Calculated properties

Compound	Symmetry	System	experimental value	Theory	Remark	Result
MgCdZn2Se4	P3m1	In substituting for Zn (site 1 of 2), 1 in 8	-	TASK	doubtful: the moment doesn't fit the electron count, so bands are partly filled on this k-mesh	total spin moment per cell 0.778 Bohr magnetons; max. atomic spin moment m_s 0.229 Bohr magnetons
TiN	-	substitutional aluminum impurity at the titanium site, sublattice concentration 1/16	-	PBEsol	-	density of states N(E) averaged over approximately E_F ± 0.4 eV 0.371 states/eV per atom
Pt3In2Sb	Cmcm, orthorhombic	-	-	HSE06	-	density of states N(E) averaged over approximately E_F ± 0.4 eV 0.310 states/eV per atom
FePdSb4	P21/c, monoclinic	(001) surface plane, t_film = 12.8 Å	-	r²SCAN	-	calculated electronic band gap 0.0 eV
Mn2AlB2 MAB phase	Cmmm, orthorhombic	-	ordered moment 0.71 μB (for Mn, 1.6 K, neutron powder diffraction)	PBEsol	-	density of states N(E) averaged over approximately E_F ± 0.4 eV 0.594 states/eV per atom; spin polarization near the Fermi level 14.27 %; max. atomic spin moment m_s 0.343 Bohr magnetons
CrPt5	P4/mmm, tetragonal	-	-	r²SCAN	-	a-axis lattice constant 2.768 Å; lattice parameter c 11.75 Å; crystal density 18.94 g/cm^3; average nearest-neighbor distance 2.716 Å; shortest interatomic contact 2.664 Å
Zr2PdAl3	R-3m, rhombohedral	substitutional niobium impurity at the zirconium site, sublattice concentration 1/8	-	PET-MAD-S 1.6 (machine-learned potential)	-	ΔE_sub 0.5 eV
Ca2RhNi3Sb4	C222, orthorhombic	substitutional iron impurity at the nickel site (4-fold site), sublattice concentration 1/9	-	MACE-MPA-0 (machine-learned potential)	-	ΔE_sub 0.6 eV